Calculated properties

WC predicts that PbSrP [No. 129] has a calculated bandgap of 0.00 eV.
r²SCAN gives SnHgSr [No. 186] (uniaxial strain ε = -1% along [0001]) (remark: without LO-TO splitting) a highest Γ-point phonon frequency of 138 cm⁻¹.
PET-OMat-S (machine-learned potential) gives MgHf2Pt2 [Immm] a lowest optical phonon frequency at Γ (imaginary shown as negative) of 77.19 cm⁻¹.
PBEsol predicts that ordered AlW0.5Mo0.5 [No. 225] has a DOS within ~0.2 eV of EF of 1.209 states/eV per atom and a ⟨vF⟩ of 4.472 10⁵ m/s.
HSE06 gives PtTe3 [No. 123] (remark: doubtful) a ⟨vF⟩ of 12.69 10⁵ m/s.
PBEsol gives SiS2 [No. 154] (under an applied pressure of 4.5 GPa) (remark: without LO-TO splitting) a highest Γ-point phonon frequency of 554 cm⁻¹. As measured, SiS2 (bulk chain structure of edge-sharing tetrahedra, Ibam) at ambient pressure has a highest zone-centre phonon of 630 cm⁻¹ (Raman).
PET-OMAD-S (machine-learned potential) predicts that B3P2Sb [No. 44] (remark: without LO-TO splitting) has a highest Γ-point phonon frequency of 775 cm⁻¹.
PET-MAD-S 1.6 (machine-learned potential) gives RhNaO2 [No. 227] a mean atomic volume of 10.6 Å3/atom. When RhNaO2 (R-3m) is measured, the volume is 10.75 Å³/atom (diffraction).
MS1 predicts that AuTiZr2 [No. 123] has a ΔHf of -0.36 eV/atom.
r²SCAN predicts that K2FrF3 [No. 164] (uniaxial strain ε = -1.2% along [0001]) has a mean atomic volume of 21.9 Å3/atom.
r²SCAN predicts that ZnSiN2 [No. 166] (+1.5% axial strain along [0001] at fixed cross-section) has a strain-induced change in total energy of 3.163 meV atom⁻¹ and a σ (uniaxial, tension positive) of 7.798 GPa.
PBEsol gives ordered Zr0.5Ti0.5O2 [No. 5] (+3% (001) biaxial strain) a strain-induced change in total energy of 14.13 meV atom⁻¹ and a half-trace of the in-plane stress tensor (compression negative) of 5.793 GPa.